Calculated properties

Q: What does MACE-MPA-0 (machine-learned potential) give for CrWN2 (Pmm2) (-1% uniaxial strain along [010])?
A: The E_strained − E_unstrained is 1.337 meV/atom and the uniaxial stress (tension positive) is -4.727 GPa.

Task: estimate the LDA result for CsRbLiInCl6 (F-43m).
Answer: calculated minimum direct band gap 2.647 eV

Task: estimate the rigid-ion Morse (force field) result for CoMgO2 (#40).
Answer: bulk modulus B 107 GPa

Task: estimate the GGA-PBEsol result for Co2GeSi (Pmn21).
Answer: V/N 12 Å3/atom

Task: estimate the GGA-PBE result for C (#166) (starting from R-3m structure 1).
Answer: calculated energy band gap 0.0 eV
Experimentally, C (diamond, Fd-3m) has a band gap of 5.45 eV (undoped).

Task: estimate the GGA-PBEsol result for Ni4GeSi (#31) (+2% strain along [010], no Poisson relaxation).
Answer: mean nearest-neighbour distance 2.332 Å, minimum first-shell coordination distance d_min of Ge 2.326 Å and first-shell Ge bond distance (max.) 2.769 Å

Task: estimate the GGA-PBE result for SnCd2GeO6 (#146) (lattice fixed to that of Zn2SnGeO6).
Answer: mean nearest-neighbour distance 1.945 Å and ⟨d_NN⟩ (Cd site, 3-fold coordination) 2.129 Å

Task: estimate the HSE result for LaAlO3 (P63/mmc).
Answer: calculated minimum direct band gap 5.071 eV
In experiments on LaAlO3 (perovskite, R-3c), the band gap is 5.6 eV.

Q: What does GGA-PBEsol give for stishovite (SiO2) (P42/mnm) (+2.4% uniaxial strain along [110], other dimensions held)?
A: The calculated minimum direct band gap is 5.022 eV.
Experimentally, unstrained SiO2 (P42/mnm) has an optical gap of 8.75 eV (single crystal, 290 K, optical absorption threshold).

Q: What does GGA-PBEsol give for Zr2GeSiO8 (#82)?
A: The unit-cell parameter a is 4.805 Å, the cell length c is 10.50 Å, the volumetric mass density is 5.631 g/cc and the mean nearest-neighbour distance is 1.790 Å.

Task: estimate the GGA-PBEsol result for polar orthorhombic ZrO2 (under biaxial strain of -1% in the (001) plane) (remark: without LO-TO splitting).
Answer: top zone-centre optical mode 725 cm-1
In the lab, unstrained ZrO2 (monoclinic, P21/c) shows a highest zone-centre phonon of 757 cm⁻¹ (highest Raman-active mode, Raman spectroscopy).

Task: estimate the GGA-PBEsol result for TaHfSr2O6 (#123) (remark: without LO-TO splitting).
Answer: top zone-centre optical mode 793 cm-1

Q: What does PET-OMat-S (machine-learned potential) give for Ga5P3As2 (#160)?
A: The bulk modulus B is 68 GPa.

Task: estimate the PET-OMAD-S (machine-learned potential) result for TiWO4 (#31) (under biaxial strain of +2% in the (001) plane).
Answer: V/N 11 Å3/atom

Q: What does revTPSS give for cubic perovskite NbSrO3 (uniaxial strain ∥ [001]: -1%) (remark: doubtful)?
A: The N(E) within ~0.2 eV of E_F is 0.233 states/eV per atom.

Q: What does r²SCAN give for Co4Mn2GeSb (#166) (remark: doubtful: it includes the strain energy of another functional's geometry)?
A: The formation energy per atom is -0.2 eV per atom.